DFT results

| compound | symmetry | system | theory | remark | result | lab value |
|---|---|---|---|---|---|---|
| CuYLa₂O₆ | P2/m, no. 10 | - | r2SCAN+D3(BJ) | - | CBM effective mass 2.00 m₀ | - |
| Co₄ZrMg | F4̄3m, no. 216 | - | DFT-HSE06 | - | formation energy per atom -0.20 eV atom⁻¹ | - |
| SiP | P3̄m1, no. 164 | under biaxial strain of +1% in the (0001) plane | r2SCAN+D3(BJ) | - | cell length a 3.555 Å; c lattice constant 7.541 Å; density 2.376 g/cc; avg. NN distance rNN 2.268 Å; minimum first-shell coordination distance d_min of P 2.268 Å; distance from P to its farthest first-shell neighbor 2.268 Å | unstrained SiP (Cmc21): density = 2.4 g/cm³ (powder) |
| AgCuSb | F-43m | -3% biaxial strain in the (001) plane | DFT-HSE06 | doubtful | energy relative to the unstrained structure 7.612 meV per atom | - |
| Al₃PdIr₂ | P4/mmm, no. 123 | - | DFT-PBEsol | - | average volume per atom 13.6 Å³/atom | - |
| HgMgO₂ | R3̄m, no. 166 | -1.2% [0001] uniaxial strain | DFT-PBEsol | - | average volume per atom 13.3 Å³/atom | - |
| MoTaNb₂ | Pmmm, no. 47 | - | DFT-r2SCAN | - | D(E) averaged from about 0.2 eV below to about 0.2 eV above EF 1.090 states/eV per atom; mean Fermi velocity ⟨vF⟩ 5.645 10⁵ m/s; GH 43.64 GPa; Young's modulus E in the Hill approximation 122.2 GPa; Poisson's ratio from the Hill-averaged bulk and shear moduli 0.400; aggregate compressional wave velocity VP 4.867 km s⁻¹ | - |
| Pt3Se4Te2 | P-3m1 | - | DFT-PBEsol | - | D(E) averaged from about 0.2 eV below to about 0.2 eV above EF 0.302 states/eV per atom | - |
| Ga₃CuAs₂Te₂ | P4̄m2, no. 115 | - | r2SCAN+rVV10 | - | average volume per atom 24.6 Å³/atom | - |
| Ca₃SiO | Imma, no. 74 | uniaxial [010] strain of -3.6%, laterally clamped | PET-MAD-S 1.6 (machine-learned potential) | - | energy relative to the unstrained structure 12.65 meV per atom; uniaxial stress σ (positive in tension) -5.652 GPa | - |
| CuNiTiSi₂ | I4̄m2, no. 119 | fixed ZrNiCuSi₂ cell | DFT-PBEsol | without LO-TO splitting | maximum zone-center phonon frequency (no LO-TO splitting) 531 1/cm | - |
| Al₃PdTi₂ | R3̄m, no. 166 | fixed Zr₂PdAl₃ cell | DFT-PBEsol | without LO-TO splitting | maximum zone-center phonon frequency (no LO-TO splitting) 456 1/cm | - |
| Cu2PbTe3 | Imm2 | - | optPBE-vdW | - | D(E) averaged from about 0.2 eV below to about 0.2 eV above EF 0.676 states/eV per atom | - |
| Zn₂AlSrSi₂ | P3̄m1, no. 164 | fixed SrMgZn₂Si₂ cell | DFT-HSE06 | - | calculated Eg 0.00 eV | - |
| In₃Zn₃As₂PTe₃ | Cm, no. 8 | - | HISS | - | calculated Eg 1.47 eV | - |
| LaCsS₂ | P6₃/mmc, no. 194 | - | PBEsol+SOC | - | CBM effective mass 0.59 m₀ | - |
| Sn₃TeSe₅ | P3m1, no. 156 | - | HSE06+D3(BJ) | - | D(E) averaged from about 0.2 eV below to about 0.2 eV above EF 0.058 states/eV per atom | - |
| CaRu2Al3 | P4/mmm | - | r2SCAN+rVV10 | - | formation energy per atom -0.53 eV atom⁻¹ | - |
| Sc₂GeTe | P6₃/mmc, no. 194 | +1.2% [112̄0] uniaxial strain | MACE-MPA-0 (machine-learned potential) | - | lowest optical phonon frequency at Γ (imaginary shown as negative) 74.02 1/cm | - |
| fluorite-type SrCl₂ | - | - | PET-MAD-S 1.6 (machine-learned potential) | - | average volume per atom 28.5 Å³/atom | volume = 28.30 Å³/atom (diffraction) |
| NbTaSi₃C₅ | P3m1, no. 156 | under 6 GPa pressure | DFT-PBEsol | doubtful: the average over energy may be far from the value at the Fermi level itself, and can even change the other way | D(E) averaged from about 0.2 eV below to about 0.2 eV above EF 0.355 states/eV per atom | - |
| VNb₃Si₂C₂ | P3m1, no. 156 | fixed Nb₃VGa₂C₂ cell | DFT-r2SCAN | - | D(E) averaged from about 0.2 eV below to about 0.2 eV above EF 0.560 states/eV per atom | - |
| AlMo | Cmcm, no. 63 | - | r2SCAN-L | - | D(E) averaged from about 0.2 eV below to about 0.2 eV above EF 0.722 states/eV per atom; mean Fermi velocity ⟨vF⟩ 3.577 10⁵ m/s | - |
| AlPd₂ScSr | I4̄m2, no. 119 | - | DFT-r2SCAN | - | average volume per atom 21.8 Å³/atom | - |
| ScZrRh2 | Fm-3m | - | rev-vdW-DF2 | - | lowest optical phonon frequency at Γ (imaginary shown as negative) 123.6 1/cm | - |
| AlB₃N₄ | P4̄m2, no. 115 | - | DFT-r2SCAN | - | formation energy per atom -1.15 eV atom⁻¹ | - |
| 2H-WSe2 | P63/mmc | +2.25% biaxial strain in the (0001) plane, other dimensions held | mBEEF | - | calculated direct band gap 1.290 eV | unstrained WSe2 (P63/mmc): smallest direct gap = 1.62 eV (spectroscopic ellipsometry) |
| Hf2ZrGa3 | Cmmm | - | DFT-PBEsol | without LO-TO splitting | maximum zone-center phonon frequency (no LO-TO splitting) 222 1/cm | - |
| CdZnSr₂Ba₂ | Amm2, no. 38 | - | DFT-r2SCAN | - | density 4.114 g/cc; avg. NN distance rNN 3.471 Å; cell length a 5.835 Å; b 5.824 Å; c lattice constant 14.91 Å; mean Ba–neighbor distance (9 nearest neighbors) 3.833 Å | - |
| VCsCl₆ | F4̄3m, no. 216 | - | DFT-r2SCAN | doubtful: two programs disagree under PBEsol | average volume per atom 32.7 Å³/atom | - |
| RuMo₂Nb₃ | P4/mmm, no. 123 | fixed V₃Mo₂Ru cell | DFT-PBEsol | - | D(E) averaged from about 0.2 eV below to about 0.2 eV above EF 0.567 states/eV per atom; directionally averaged bare plasma frequency 6.889 eV; ab-plane unscreened plasma frequency 7.348 eV; ħω_p,c 5.864 eV; direction-averaged ρλ 7.578 10⁻¹⁶ Ω m²; in-plane ρλ product 6.782 10⁻¹⁶ Ω m² | - |
| KAsF₆ | R3̄, no. 148 | -3% [0001] uniaxial strain | DFT-r2SCAN | - | average volume per atom 13.5 Å³/atom | unstrained KAsF6 (R-3): volume = 14.17 Å³/atom (291 K, diffraction) |